trigonal Hf2SiS6 (space group #162)
functional: rev-vdW-DF2
remark: doubtful: two programs disagree under rev-vdW-DF2
lattice thermal conductivity along the c axis at 300 K: 1.550 W/(m K)

tetragonal Cs2Na2Mg4Sb3As (space group #107)
functional: r²SCAN
remark: doubtful
static dielectric constant: 15.3

tetragonal RbLiMgS2 (space group #119)
functional: r²SCAN
formation energy: -1.59 eV/atom

trigonal AgI (space group #164)
functional: rVV10
calculated band gap: 1.19 eV
measured: AgI (P63mc): band gap 2.8 eV

orthorhombic Be2HgZnTe4 (space group #25)
functional: HSE06
remark: without LO-TO splitting
highest zone-center phonon frequency: 458 cm-1

tetragonal BaPt2BAs (space group #107)
functional: r²SCAN
density of states within about 0.2 eV of the Fermi level: 0.560 states/eV per atom
Drude plasma energy (mean over directions): 1.865 eV
Drude plasma energy (in the basal plane): 2.187 eV
Drude plasma energy (along c): 0.935 eV
resistivity times mean free path, ρλ (mean over directions): 29.43 10⁻¹⁶ Ω m²
resistivity times mean free path, ρλ (in the basal plane): 21.41 10⁻¹⁶ Ω m²

orthorhombic Pb3SnS4 (space group #38)
functional: r2SCAN+rVV10
volume: 25.3 Å³/atom

LaTaAs (space group P4/nmm), on the lattice of LaZrAs
functional: HSE06
density of states within about 0.2 eV of the Fermi level: 0.921 states/eV per atom

PtNi3 (space group R-3m), +3% shear strain between [1-100] and [0001]
functional: MEAM (force field)
lowest optical phonon at the zone centre (negative if imaginary): 79.99 cm⁻¹

tetragonal CO2 (space group #136), P = 4 GPa
functional: r2SCANh
calculated band gap: 8.18 eV

AgAlO2 (space group P63/mmc)
functional: HSE06+BSE
binding energy of the lowest direct exciton: 0.317 eV
refractive index at 589 nm with excitons: 2.464

rhombohedral In2Al3As2Sb3 (space group #160)
functional: r²SCAN
formation energy: -0.31 eV/atom

rhombohedral ordered Sn0.5Ge0.2Si0.3 (space group #160), P = 2 GPa
functional: r²SCAN
volume: 27.0 Å³/atom

monoclinic HfMoSn2S8 (space group #12), P = 2 GPa
functional: HSE06
calculated band gap: 0.00 eV

tetragonal Ba2SbZnN (space group #123)
functional: PBEsol
bulk modulus: 45 GPa

trigonal Si3Ge2Sn (space group #156)
functional: GFN1-xTB (tight binding)
lowest optical phonon at the zone centre (negative if imaginary): 44.12 cm⁻¹

rhombohedral TlKF2 (space group #166)
functional: LDA
remark: doubtful
hole mass (harmonic mean over directions): 3.555 m_e

Si4As7N (space group R3)
functional: r²SCAN
density of states within about 0.4 eV of the Fermi level: 0.163 states/eV per atom

cubic MnRhPtIn (space group #216)
functional: WC
density of states within about 0.2 eV of the Fermi level: 0.585 states/eV per atom
mean Fermi velocity: 4.472 10⁵ m/s
spin polarisation near the Fermi level: -21.30 %
largest spin moment on one atom: 3.821 μB

orthorhombic ZrV2C (space group #63)
functional: r²SCAN
formation energy: -0.39 eV/atom

monoclinic CaPbO3 (space group #12)
functional: PBEsol
remark: without LO-TO splitting
highest zone-center phonon frequency: 611 cm-1

tetragonal Cr5S4 (space group #87), at the lattice parameters of V5S4
functional: r²SCAN
remark: doubtful
mean distance to the nearest neighbour: 2.342 Å
mean distance from the Cr site to its first shell of neighbours: 2.465 Å

monoclinic Ba2Y2O5 (space group #12), under uniaxial strain of -3% in the [100] direction
functional: r2SCAN+D3(BJ)-ATM
mean electronic relative permittivity: 3.936
long-wavelength refractive index (mean over directions): 1.984

trigonal BeSe (space group #164)
functional: PBEsol+D3(BJ)
remark: doubtful: it includes the strain energy of another functional's geometry
energy relative to the zinc blende structure: 172.2 meV/atom

tetragonal PbSiAs2 (space group #122)
functional: PBEsol
formation energy: 0.05 eV/atom

cubic Rb2SCl6 (space group #225), at the lattice parameters of Rb2SeCl6
functional: mTASK
calculated smallest direct gap: 3.072 eV

TiNiGa (space group I4mm)
functional: PBEsol
bulk modulus: 157 GPa

orthorhombic AgHSe (space group #39)
functional: rVV10
volume: 20.8 Å³/atom

tetragonal SrRu2As2 (space group #139)
functional: WC
density of states within about 0.2 eV of the Fermi level: 0.363 states/eV per atom

WCo5 (space group P-62m)
functional: HISS
remark: doubtful: the cell isn't fully relaxed
calculated band gap: 0.00 eV

anatase (TiO2), under uniaxial strain of +0.75% in the [100] direction
functional: r²SCAN
volume: 11.4 Å³/atom
measured: unstrained TiO2 (I41/amd): volume 11.37 Å³/atom (298 K, diffraction)

tetragonal ordered InAs0.2Sb0.8 (space group #119)
functional: r²SCAN
density: 5.570 g/cm³
mean distance to the nearest neighbour: 2.791 Å
lattice constant a: 4.590 Å
lattice constant c: 32.16 Å
mean distance from the In site to its 4 nearest neighbours: 2.803 Å